PET-OMAD-S (machine-learned potential) run on infinite-layer SrCuO₂ in #123, [110], [001] shear strain component = +6.75% (remark: without LO-TO splitting) finished: highest Γ-point phonon frequency = 509 cm^-1 [experimental value: unstrained SrCuO2 (Cmcm): highest zone-centre phonon = 580 cm⁻¹ (single crystal, polarized far-infrared reflectivity fit)]
PBEsol run on Nb3Ru4Cu in I4/mmm, -2.4% biaxial strain in the (001) plane (remark: without LO-TO splitting) finished: highest Γ-point phonon frequency = 272 cm^-1
PET-OMat-S (machine-learned potential) run on tetragonal WCo₈ in #139 (remark: without LO-TO splitting) finished: highest Γ-point phonon frequency = 264 cm^-1
PBEsol run on Ta3Ge5As in C2 (remark: without LO-TO splitting) finished: highest Γ-point phonon frequency = 255 cm^-1
MEAM (force field) run on orthorhombic Co₄Ni in #71, under biaxial strain of +2.4% in the (100) plane (remark: without LO-TO splitting) finished: highest Γ-point phonon frequency = 298 cm^-1
PBEsol+D3(BJ) run on trigonal CsGeO₆I in #149 (remark: without LO-TO splitting) finished: highest Γ-point phonon frequency = 688 cm^-1
PBEsol run on tetragonal Zr₂TiCu in #123 (remark: without LO-TO splitting) finished: highest Γ-point phonon frequency = 239 cm^-1
PBEsol run on orthorhombic ordered InP₀.₂₅As₀.₇₅ in #25 (remark: without LO-TO splitting) finished: highest Γ-point phonon frequency = 303 cm^-1